Calculated properties

According to GGA-PBEsol, macedonite (lead titanium oxide) ((001) biaxial strain, ε = -2.4%) has a cell volume per atom of 13.0 Å³/atom. As measured, unstrained PbTiO3 (P4mm) has a volume of 12.68 Å³/atom (298 K, diffraction).
According to RPBE, Zn2MgSe3 in Imm2, #44 (uniaxial strain ε = +3% along [001]) has a m_e* of 0.13 mₑ.